Q: What does r²SCAN give for IrCo2NiAl4 [Pmmm] (-0.75% biaxial strain in the (001) plane)?
A: The magnetization M is 0.16 μB/atom.

Task: estimate the LDA+U result for VSnS4 [P3m1] (-0.75% biaxial strain in the (0001) plane).
Answer: magnetization M 0.17 μB/atom

Task: estimate the LDA result for CrC [I4/mmm] (on the lattice of CrN).
Answer: magnetization M 0.00 μB/atom

Task: estimate the PBEsol result for CrNb2CN2 [Imm2].
Answer: magnetization M 0.29 μB/atom

Q: What does PBE give for La2RuScO6 [I4/m] (on the lattice of La2RuAlO6)?
A: The magnetization M is 0.10 μB/atom.

Task: estimate the PBEsol result for Co2AgCu2 [R-3m] (+2.25% shear strain between [0001] and [1-100]).
Answer: magnetization M 0.64 μB/atom

Q: What does PBEsol+U give for Cd2Mn3O8 [C2/m] (-3% biaxial strain in the (010) plane)?
A: The magnetization M is 0.69 μB/atom.

Task: estimate the PBE result for MnHgSSe [P3m1].
Answer: magnetization M 1.25 μB/atom

Q: What does PBE+U give for Ba4Ni2In2O9 [Fmmm]?
A: The magnetization M is 0.00 μB/atom.

Q: What does LDA (VWN) give for Co3NiCu3Ag [P-6m2]?
A: The magnetization M is 0.64 μB/atom.

Task: estimate the r²SCAN result for Na3Fe2F7 [I4/mmm].
Answer: magnetization M 0.00 μB/atom

Q: What does PBE give for CoNi2Cu3 [Pmmm]?
A: The magnetization M is 0.45 μB/atom.

Task: estimate the rSCAN result for RuRhCo2 [P3m1].
Answer: magnetization M 0.89 μB/atom

Q: What does r²SCAN give for K2FeSn2O6 [C2221]?
A: The magnetization M is 0.37 μB/atom.

Q: What does PBEsol give for Fe2CoMn [P4/mmm]?
A: The magnetization M is 1.88 μB/atom.

Q: What does PBE give for BaFe2PbO6 [P4/mmm]?
A: The magnetization M is 0.74 μB/atom.

Task: estimate the PBE result for CrZn2Te3 [Imm2] (at 1.5 GPa).
Answer: magnetization M 0.67 μB/atom

Task: estimate the r²SCAN result for Ti2VS4Se2 [P3m1] (-3% biaxial strain in the (0001) plane).
Answer: magnetization M 0.11 μB/atom

Task: estimate the rSCAN result for FeSbO4 [Cmmm] (-1.2% uniaxial strain along [010]).
Answer: magnetization M 0.00 μB/atom

Task: estimate the PBE+U result for Cs2CoSe2O6 [C2/m].
Answer: magnetization M 0.00 μB/atom

Q: What does PBE+U give for NaLiCo2O3 [P212121]?
A: The magnetization M is 0.00 μB/atom.

Task: estimate the PBE result for MnPbO3 [R-3c] (at 2.5 GPa).
Answer: magnetization M 0.60 μB/atom

Experimentally, Ba4CoRe2O12 (R-3m) has a saturation moment per atom of 0.08421 μB (powder, 1.8 K, SQUID saturation magnetization).
Q: What does PBE+U give for Ba4CoRe2O12 [R-3m]?
A: The magnetization M is 0.16 μB/atom.

Experiment gives FeCoPdNi (alloy, Fm-3m) a saturation moment per atom of 1.453 μB (50 K, isothermal magnetization).
Q: What does PBEsol give for FeCoPdNi [Pmmm]?
A: The magnetization M is 1.38 μB/atom.

As measured, FeNi (alloy, Fm-3m) has a saturation moment per atom of 1.64 μB (magnetic induction).
Q: What does WC give for FeNi [R-3m]?
A: The magnetization M is 1.60 μB/atom.

Q: What does PBE give for VTaO2Se2 [Cmmm]?
A: The magnetization M is 0.00 μB/atom.

Task: estimate the LDA result for FePt2Ni9 [P4/mmm].
Answer: magnetization M 0.79 μB/atom

Q: What does PBEsol give for CuRh2O4 [Fd-3m] (-1.5% uniaxial strain along [110])?
A: The magnetization M is 0.11 μB/atom.

Task: estimate the PBE result for LaFe3Si2 [P6/mmm] (+1.2% biaxial strain in the (0001) plane).
Answer: magnetization M 0.00 μB/atom

When unstrained LiFePO4 (orthorhombic olivine, Pnma) is measured, the saturation moment per atom is 0.6286 μB (single crystal, in a saturating field, 5 K, pulsed-field magnetization).
Q: What does PBEsol give for LiFePO4 [Pnma] (+1.5% uniaxial strain along [100]) (remark: not the ground state)?
A: The magnetization M is 0.57 μB/atom.

Q: What does r²SCAN give for Li6Mn2O7 [C2/m]?
A: The magnetization M is 0.00 μB/atom.

Task: estimate the r²SCAN result for CdNiO2 [R-3m] (+2.4% biaxial strain in the (0001) plane).
Answer: magnetization M 0.00 μB/atom